An indium dopant on a tin site in Tl₂Sn₂S₃ (space group C2/c) (substitution level 1/8) was studied in MGGAC, where its theoretical widest gap near the Fermi level equals 0.646 eV and its theoretical gap between filled and empty levels equals 0.646 eV.

Within HSE, a sulfur dopant on a tellurium site in CdHg₂Se₂Te (space group Cm) (substitution level 1/6) is found to have a theoretical widest gap near the Fermi level of 0.417 eV and a theoretical gap between filled and empty levels of 0.417 eV.

Within HSE, S substituting for O (site 2 of 2) in LiC2HO2 (space group P-1) (1 in 16) (remark: doubtful: the cell isn't fully relaxed) is found to have a theoretical widest gap near the Fermi level of 3.025 eV and a theoretical gap between filled and empty levels of 3.025 eV.

Measurements on Ba2BiTaO6 (R-3) find a band gap of 3.2 eV (film, 40 nm, optical absorption). Within HISS, a molybdenum dopant on a bismuth site in rhombohedral double perovskite Ba₂BiTaO₆ (substitution level 1/4) is found to have a theoretical widest gap near the Fermi level of 3.712 eV, a theoretical gap between filled and empty levels of 3.712 eV, a net spin moment of the cell of 3 μB and a largest spin moment on one atom of 2.065 μB.

Rb₂NaCrF₆ (space group Fm3̄m) was studied in GGA-PBEsol, where its theoretical widest gap near the Fermi level equals 2.227 eV and its theoretical gap between filled and empty levels equals 2.227 eV.

A neutral cadmium vacancy (site 3 of 4) in Cd₄Zn₂S₃Te₃ (space group P1) (simulation box of 24 atoms) was studied in r2SCAN+rVV10, where its theoretical widest gap near the Fermi level equals 1.085 eV and its theoretical gap between filled and empty levels equals 0.000 eV.

Sb substituting for Pb (site 2 of 3) in Pb3SnS4 (space group P21/m) (1 in 12) was studied in HSE, where its theoretical widest gap near the Fermi level equals 0.757 eV and its theoretical gap between filled and empty levels equals 0.000 eV.

Experimentally, Ga2AlN3 (alloy, P63mc) has a band gap of 4.09 eV (film, photoluminescence peak). Within HSE, neutral hydrogen at an interstitial site in Ga₂AlN₃ (space group C222₁) (simulation box of 48 atoms) is found to have a theoretical widest gap near the Fermi level of 3.713 eV and a theoretical gap between filled and empty levels of 0.000 eV.

NiTe₂V₂O₁₀ (space group P1̄) was studied in MS1, where its theoretical widest gap near the Fermi level equals 1.254 eV and its theoretical gap between filled and empty levels equals 1.254 eV.

A selenium dopant on an antimony site in ordered In₀.₂Al₀.₈P₀.₂Sb₀.₈ (space group I4̄) (substitution level 1/12) was studied in HSE, where its theoretical widest gap near the Fermi level equals 1.686 eV and its theoretical gap between filled and empty levels equals 0.000 eV.

A neutral sulfur vacancy in Pd₂AgS₃ (space group P3̄m1) (simulation box of 36 atoms) was studied in PBEsol0, where its theoretical widest gap near the Fermi level equals 1.096 eV and its theoretical gap between filled and empty levels equals 1.096 eV.

Within HSE, a neutral Al-on-In antisite (site 1 of 2) in Sc4In2AlN7 (space group Imm2) (28-atom cell) is found to have a theoretical widest gap near the Fermi level of 2.367 eV and a theoretical gap between filled and empty levels of 2.367 eV.

Within M08-HX, a fluorine dopant on a boron site (4-fold site) in MgB₄ (space group Pnma) (substitution level 1/32) is found to have a theoretical widest gap near the Fermi level of 2.462 eV and a theoretical gap between filled and empty levels of 2.462 eV.

ordered Sn₀.₅Ge₀.₅Se (space group Pmn2₁) was studied in HSEsol, where its theoretical widest gap near the Fermi level equals 0.916 eV and its theoretical gap between filled and empty levels equals 0.916 eV.

A neutral gallium vacancy (site 2 of 4) in ordered In₀.₁₂₅Ga₀.₈₇₅P (space group Amm2) (simulation box of 32 atoms) was studied in GGA-PBEsol, where its theoretical widest gap near the Fermi level equals 1.118 eV and its theoretical gap between filled and empty levels equals 0.000 eV.

Na₂AgP (space group Cmcm) was studied in r²SCAN, where its theoretical widest gap near the Fermi level equals 0.987 eV and its theoretical gap between filled and empty levels equals 0.987 eV.

Within evGW@r2SCAN, Mg₃BN₃ (space group P6₃/mmc) is found to have a theoretical widest gap near the Fermi level of 3.695 eV and a theoretical gap between filled and empty levels of 3.695 eV.

Experiment gives undoped HfSe2 (P-3m1) a band gap of 1.1 eV. Within HSE, a platinum dopant on a hafnium site in 1T-HfSe₂ (substitution level 1/9) is found to have a theoretical widest gap near the Fermi level of 1.215 eV and a theoretical gap between filled and empty levels of 1.215 eV.

Within CAM-B3LYP, S substituting for O (2-fold site) in ZnWO4 (space group P2/c) (1 in 16) (remark: doubtful: it relaxed to a cell whose proportions differ from the given one's by over 8%) is found to have a theoretical widest gap near the Fermi level of 6.960 eV and a theoretical gap between filled and empty levels of 6.960 eV.

Sb substituting for Te (site 1 of 2) in Ag2Ga2STe3 (space group C2) (1 in 12) was studied in HSE (remark: doubtful), where its theoretical widest gap near the Fermi level equals 0.594 eV.

Mg2ZrO4 (space group I41/amd) was studied in HSE, where its theoretical widest gap near the Fermi level equals 6.215 eV and its theoretical gap between filled and empty levels equals 6.215 eV.

Within GGA-PBEsol, a nitrogen dopant on an oxygen site (next to 2 Cu) in YCuO₃ (space group Pbcm) (substitution level 1/24) is found to have a theoretical widest gap near the Fermi level of 0.562 eV and a theoretical gap between filled and empty levels of 0.562 eV.

Within HSE, a neutral zinc-on-magnesium antisite defect (site 2 of 2) in Mg₂Cd₃ZnTe₆ (space group Cm) (simulation box of 36 atoms) is found to have a theoretical widest gap near the Fermi level of 1.965 eV and a theoretical gap between filled and empty levels of 1.965 eV.

GaAl4BN6 (space group P3) was studied in DD-r2SCANH, where its theoretical widest gap near the Fermi level equals 6.229 eV and its theoretical gap between filled and empty levels equals 6.229 eV.

A technetium dopant on a manganese site in MnCoO₄ (space group C2/m) (substitution level 1/6) was studied in HSE06+D3(BJ), where its theoretical widest gap near the Fermi level equals 1.125 eV, its theoretical gap between filled and empty levels equals 1.125 eV, its net spin moment of the cell equals 18 μB and its largest spin moment on one atom equals 2.767 μB.

Within HSE, Ga substituting for Fe in Cs3FeBr5 (space group I4/mcm) (1 in 4) (remark: doubtful) is found to have a theoretical widest gap near the Fermi level of 1.627 eV.

Within GGA-PBEsol, Pb substituting for P in ZrP2S6 (space group P42/m) (1 in 8) is found to have a theoretical widest gap near the Fermi level of 0.724 eV and a theoretical gap between filled and empty levels of 0.362 eV.

Within HSE, a barium dopant on a cesium site in CsKZnSn (space group P2₁/m) (substitution level 1/8) is found to have a theoretical widest gap near the Fermi level of 0.593 eV and a theoretical gap between filled and empty levels of 0.000 eV.

AgHg₂GaS₄ (space group I4̄2m) was studied in mBJ, where its theoretical widest gap near the Fermi level equals 1.205 eV and its theoretical gap between filled and empty levels equals 1.205 eV.

Within r²SCAN, a neutral indium vacancy in Mg₂InVO₆ (space group R3) (simulation box of 40 atoms) (remark: doubtful) is found to have a theoretical widest gap near the Fermi level of 0.860 eV.

Within B1WC, a zinc dopant on a lithium site in LiMgH₃ (space group R3̄) (substitution level 1/8) (remark: doubtful: the moment doesn't fit the electron count, so bands are partly filled on this k-mesh) is found to have a theoretical widest gap near the Fermi level of 2.977 eV, a theoretical gap between filled and empty levels of 0.000 eV, a net spin moment of the cell of 0.750 μB and a largest spin moment on one atom of 0.199 μB.

Experimentally, undoped ZnO (wurtzite, P63mc) has a band gap of 3.37 eV. Within GGA-PBEsol, a cobalt dopant on a zinc site in ZnO (substitution level 1/24) is found to have a theoretical widest gap near the Fermi level of 0.356 eV and a theoretical gap between filled and empty levels of 0.000 eV.